DFT results

orthorhombic titanium dioxide (space group Pnma) by HSE06 hybrid DFT => computed direct band gap 4.984 eV [experiment: TiO2 (anatase, I41/amd): smallest direct gap 3.5 eV]
monoclinic ordered TiVSi1.5Ge0.5 (space group Pm) by DFT (PBE) => D(E) averaged from about 0.2 eV below to about 0.2 eV above EF 0.719 states/eV per atom
Fe3AlB (space group Pm-3m), on the lattice of Fe3AlC by DFT (PBEsol) => mean nearest-neighbor separation 2.010 Å, average distance from the B site to its 6 nearest neighbors 1.856 Å
ZrO2 (space group Pca21) by DFT (PBE) => computed direct band gap 3.979 eV [experiment: ZrO2 (monoclinic, P21/c): smallest direct gap 5.3 eV (electron energy loss spectroscopy)]
BeLa3PS4 (space group P-43m), +1.2% biaxial strain in the (111) plane by DFT (PBEsol) => computed direct band gap 1.524 eV
tetragonal Rb3MnF6 (space group I4/mmm) by RPBE => magnetization M 0.40 Bohr magnetons per atom
Pb3SnTi2O9 (space group Cmmm) by r2SCAN meta-GGA (remark: doubtful: it includes the strain energy of another functional's geometry) => E_form -2.27 eV/atom
orthorhombic RbLiCrO3 (space group Cmcm) by PBE+U => length of lattice vector a 5.625 Å, b 10.32 Å, cell length c 5.498 Å